DFT results

* post-perovskite MgGeO3 [Cmcm], +1.5% uniaxial strain along [010]: GGA-PBEsol calculated band gap 2.69 eV; vs expt.: unstrained MgGeO3 (Pbca): optical gap = 5.68 eV (polycrystal, 295 K, diffuse reflectance)
* TiRuAl₂ [F4̄3m], biaxial ε_∥ = +1.2%, (001) plane: r²SCAN calculated band gap 0.63 eV
* RbKPdBr₄ [Pmmm], +2.25% [001]/[100] shear strain: HSE calculated band gap 2.64 eV
* AlPS₄ [I222]: evGW0@r²SCAN calculated band gap 4.67 eV
* KLaSTe [R3m]: HSE calculated band gap 2.38 eV
* ZrMo2Se8 [P-3m1]: r²SCAN+D3(BJ) calculated band gap 0.36 eV
* Mo4C3 [Cmmm]: SCAN+rVV10 calculated band gap 0.00 eV
* Ba₃Lu₄O₉ [R3], +0.75% [11̄00]/[0001] shear strain: GGA-PBEsol calculated band gap 3.42 eV; vs expt.: unstrained Ba3Lu4O9 (R3): band gap = 5.64 eV (powder, diffuse reflectance)
* Nb₂GaP [R3̄m]: HSE12 calculated band gap 0.00 eV
* Y₂CN₂O₂ [P3̄m1], +6.75% [112̄0]/[11̄00] shear strain: HSE calculated band gap 5.15 eV
* Al4PAsSb2 [Amm2]: HSE calculated band gap 1.30 eV
* Hf₂WN [Immm]: LDA calculated band gap 0.00 eV